First-principles data

compound & symmetry & theory & volume [Å³ per atom] & measured \\
\hline
AgInS$_2$ & R3m & r2SCAN & 22 & AgInS2 (R-3m): volume = 19.76 Å³/atom (diffraction) \\